HSE06, on the structure from r2SCANh, of the electrons alone, at long wavelengths run on CdZn3Si4As8 in P-4 finished: refractive index in HSE06 = 3.215, birefringence in HSE06 = 0.018
HSE06, on the structure from r2SCANh, of the electrons alone, at long wavelengths run on 3C-SiC in F-43m finished: refractive index in HSE06 = 2.524, birefringence in HSE06 = 0.000 [measured: refractive index 2.6525 (β, at 589 nm); SiC (6-layer polytype, P63mc): size of the birefringence 0.043 (at 589 nm, Thibault's sodium-light value)]
HSE06, on the structure from r2SCAN, of the electrons alone, at long wavelengths run on delta-AlLiO2 finished: refractive index in HSE06 = 1.728, birefringence in HSE06 = 0.008 [measured: AlLiO2 (phase not stated): refractive index 1.624 (at 589 nm, in the basal plane)]
HSE06, on the structure from B3LYP, of the electrons alone, at long wavelengths run on O8SnTi3 in C2/m finished: refractive index in HSE06 = 1.979, birefringence in HSE06 = 0.362
HSE06, on the structure from r2SCAN+rVV10, of the electrons alone, at long wavelengths run on boron subarsenide (AsB6) finished: refractive index in HSE06 = 2.671, birefringence in HSE06 = 0.031
HSE06, on the structure from r2SCAN+rVV10, of the electrons alone, at long wavelengths run on epsilon-MoO3 finished: refractive index in HSE06 = 2.164, birefringence in HSE06 = 0.295 [measured: MoO3 (Pnma): refractive index 2.3]
HSE06, on the structure from r2SCANh, of the electrons alone, at long wavelengths run on HgO5Ti2 in P-1 finished: refractive index in HSE06 = 2.197, birefringence in HSE06 = 0.303
HSE06, on the structure from r2SCANh, of the electrons alone, at long wavelengths run on Cs2Ge3Hf3O16RbSb in Cm finished: refractive index in HSE06 = 1.568, birefringence in HSE06 = 0.014
HSE06, on the structure from r2SCAN0, of the electrons alone, at long wavelengths run on Cs2F6Hf in P-3m1 finished: refractive index in HSE06 = 1.477, birefringence in HSE06 = 0.022